Q: What does PBE give for tetragonal ZrSiN2 (P4/mmm)?
A: The atomic volume is 11.5 Å³/atom.

Q: What does PBE give for orthorhombic stannous fluoride?
A: The atomic volume is 19.8 Å³/atom.
As measured, it has a volume of 18.11 Å³/atom (diffraction).

Task: estimate the PET-OMat-S (machine-learned potential) result for hexagonal KW3O9 (P6mm).
Answer: atomic volume 14.6 Å³/atom

Task: estimate the PBE+D3(BJ) result for monoclinic W3VS4Te4 (Pm).
Answer: atomic volume 21.2 Å³/atom

Task: estimate the PET-OMat-S (machine-learned potential) result for monoclinic Tl3AsSe2S (Cm) (at 8 GPa).
Answer: atomic volume 24.0 Å³/atom

Task: estimate the PBE result for orthorhombic GeSi11 (Pmm2).
Answer: atomic volume 20.8 Å³/atom

Q: What does PBEsol give for Pb2FeNbO6 (Pmm2) (spins alternating (010) planes)?
A: The atomic volume is 12.6 Å³/atom.

Task: estimate the PBEsol result for 4H diamond (C) (P63/mmc) (+0.8% uniaxial strain along [0001]).
Answer: atomic volume 5.7 Å³/atom
Measurements on unstrained C (Fd-3m) find a volume of 5.67 Å³/atom (293 K, diffraction).

Task: estimate the SevenNet-l3i5 (machine-learned potential) result for trigonal Ti2NbCN2 (P3m1).
Answer: atomic volume 10.3 Å³/atom

Task: estimate the PBE result for tetragonal NbZrO4 (P-4m2).
Answer: atomic volume 11.1 Å³/atom

Q: What does PBEsol give for RhAl5 (Amm2) (+1.5% uniaxial strain along [010])?
A: The atomic volume is 15.2 Å³/atom.

Q: What does PET-OMAD-S (machine-learned potential) give for rock-salt titanium nitride (-1% biaxial strain in the (001) plane)?
A: The atomic volume is 9.1 Å³/atom.
When unstrained TiN (Fm-3m) is measured, the volume is 9.51 Å³/atom (diffraction).